Computed values

[PBEsol] YGeTaO6 (P312): calculated direct band gap = 3.492 eV
[vdW-DF-C09] SnSe (P21/m), uniaxially strained by -1% along [100] (remark: doubtful): reciprocal of the direction-averaged inverse hole effective mass = 0.171 m_0 [experimental value: unstrained SnSe (Pnma): hole mass 0.35 m_e (photoemission)]
[r²SCAN] Fe3Zn (R-3m), spins ferromagnetic: magnetic moment per atom = 2.08 μB per atom
[PET-OMAD-S (machine-learned potential)] Tl3RbCs2I6 (C2/m): frequency of the lowest Γ-point optical mode (negative values denote imaginary frequencies) = 24.74 1/cm
[r²SCAN] FeLaSe3 (Pnma), alternating spin-up and spin-down (001) planes: magnetic moment per atom = 0.00 μB per atom
[r²SCAN] CdCuAgSiTe4 (I-4), -0.8% biaxial strain parallel to (001): calculated bandgap = 0.65 eV
[PBEsol] Nb2VCr2N5 (P1), ordered Cm structure: magnetic moment per atom = 0.49 μB per atom
[HSE06] PdAgPt4Si2 (Cm): V/N = 15.0 Å³ per atom